Calculations on RbScSe2 [R-3m] with r²SCAN+rVV10 yield a formation energy per atom of -1.9 eV atom⁻¹. Calculations on fergusonite ytterbium orthoniobate with DFT (PBE) yield a formation energy per atom of -2.9 eV atom⁻¹. Calculations on potassium vanadium trioxide [Pbcm] with r²SCAN+U yield a formation energy per atom of -2.4 eV atom⁻¹. Experiment gives it a formation enthalpy of -1170 kJ/mol (orthorhombic). With hybrid DFT (HSE06), we obtain for LaTiSbO6 [P312] a formation energy per atom of -2.7 eV atom⁻¹. Calculations on Co5Pd [P4/mmm] with DFT (r2SCAN) yield a formation energy per atom of 0.0 eV atom⁻¹. Calculations on chromic fluoride [P4_2/mnm] with r²SCAN+U yield a formation energy per atom of -3.0 eV atom⁻¹. In the lab, CrF3 (R-3c) shows a formation enthalpy of -277 kcal/mol, or -3 eV/atom (298 K). With DFT (r2SCAN), we obtain for W3Co2Si [Fd-3m] a formation energy per atom of -0.1 eV atom⁻¹. Calculations on Cr3Ga [R-3m] with r²SCAN+rVV10 yield a formation energy per atom of -0.1 eV atom⁻¹. Measurements on Cr3Ga (Pm-3n) find a formation enthalpy of -47.1 kJ/mol, or -0.122 eV per atom (give or take 0.019, by high-temperature direct synthesis calorimetry).